First-principles data

formula & space group & system & experimental value & functional & remark & net magnetic moment [μB per atom] \\
\hline
orthorhombic Cr5 Fe3 & Cmmm, #65 & (010) surface, 3.9 Å slab & - & r2SCAN & doubtful: the cells may be in different spin or electronic states, so their differences needn't come from the stated change & 1.00 \\
tetragonal Al1 Mn1 Si1 & P4/nmm, #129 & (001) surface, 11.4 Å slab & - & PBEsol & - & 0.60 \\
tetragonal Co5 Rh4 & I4/mmm, #139 & (100) surface, 7.7 Å slab & - & PBEsol & - & 1.19 \\
tetragonal Co1 Mo1 Rh2 & I4/mmm, #139 & (100) surface, 3.8 Å slab & - & LDA & - & 0.41 \\
monoclinic Nb1 O4 V1 & C2/m, #12 & - & - & vdW-DF & - & 0.33 \\
Ba3 Ca1 & - & (110) slab, about 14 Å thick, with europium in place of the outermost barium & - & r2SCAN & - & 2.88 \\
monoclinic Fe1 Ir3 Ru1 & C2/m, #12 & (100) surface, 9.7 Å slab & - & TM & - & 0.48 \\
Fe3Ge & Cmcm & - & Fe3Ge (ε (hexagonal), P63/mmc): saturation moment per atom = 1.65 μB & r2SCAN & - & 1.81 \\
orthorhombic Co5 Ta1 & Cmmm, #65 & (100) surface, 7.1 Å slab & - & HSE06 & - & 1.28 \\
orthorhombic Co2 Pt1 & Pnma, #62 & (100) surface, 10.3 Å slab & - & HSE06 & doubtful: the cells may be in different spin or electronic states, so their differences needn't come from the stated change & 1.55 \\
Pt5Ni & - & (010) film, about 12 Å thick, with Cu for the outermost Pt & - & vdW-DF2 & - & 0.17 \\
Cs2MnCl6 & Fm-3m & - & - & vdW-DF2 & - & 0.33 \\
Al2 Co1 Ni2 & - & (001) slab, ≈7-Å-thick layer with the outermost Ni substituted by Ag, indices in the ordered crystal's lattice basis & - & PBEsol+SOC & - & 0.06 \\
monoclinic Co1 Mo4 Nb1 Ta2 W1 & Cm, #8 & - & - & PBEsol & - & 0.17 \\
tetragonal Al1 Cr4 V1 & P4/mmm, #123 & - & - & PBEsol & - & 0.24 \\
monoclinic Co1 Ni2 Rh1 Ru1 & Cm, #8 & - & - & WC & - & 0.35 \\
KIrF6 & R-3m & (11-20) surface, 7.6 Å film & - & r²SCAN+rVV10 & - & 0.25 \\
tetragonal Ir1 Ni3 & P4/mmm, #123 & (110) surface, 9.2 Å slab & - & PBEsol & - & 0.39 \\
MnFeAl2 & Fm-3m & (110) surface, 4.1 Å film & - & optPBE-vdW & - & 1.15 \\
Dy1 Ge1 Ti1 & - & (001) slab, about 8 Å thick, with scandium in place of the outermost dysprosium & - & HSE06 & - & 0.33 \\
Fe2PdNi & I4/mmm & (100) surface, 5.4 Å film & - & rMS-RPBEl & - & 1.80 \\
tetragonal Au4 Mn3 & I4/mmm, #139 & (110) surface, 7.0 Å slab & - & GAM & not the ground state & 1.85 \\
N1 Ni6 Pd2 & - & (111) slab, ≈8-Å-thick layer with the outermost Ni substituted by Cu, indices in the ordered crystal's lattice basis & - & LDA & - & 0.00 \\
Na2UI6 & R-3 & sheet, 1 layer & - & HSE06+D3(BJ) & - & 0.22 \\
tetragonal Al5 Co1 Rh4 & P4/mmm, #123 & (110) surface, 8.3 Å slab & - & HISS & - & 0.10 \\
tetragonal Cr1 Fe1 Re8 Si6 & I4̄2m, #121 & - & - & TASK & - & 0.23 \\
orthorhombic Co1 Ni3 & Imm2, #44 & - & Co1 Ni3 (alloy, Fm-3m): saturation moment per atom = 0.9625 μB (magnetic induction) & PBEsol & - & 0.91 \\
K2IrCl2Br4 & C2/m & - & - & MGGAC & - & 0.11 \\
Fe2IrAl3 & P4/mmm & - & - & LDA & - & 0.19 \\
monoclinic Cr2 F8 Mn1 Zn1 & C2/m, #12 & - & - & vdW-DF2 & not the ground state & 1.08 \\
trigonal Co8 Fe1 Ni3 & P3̄1m, #162 & - & - & r²SCAN+rVV10 & - & 1.62 \\
tetragonal Al1 Co3 Pt2 & P4/mmm, #123 & (101) surface, 10.4 Å slab & - & rev-vdW-DF2 & - & 0.79 \\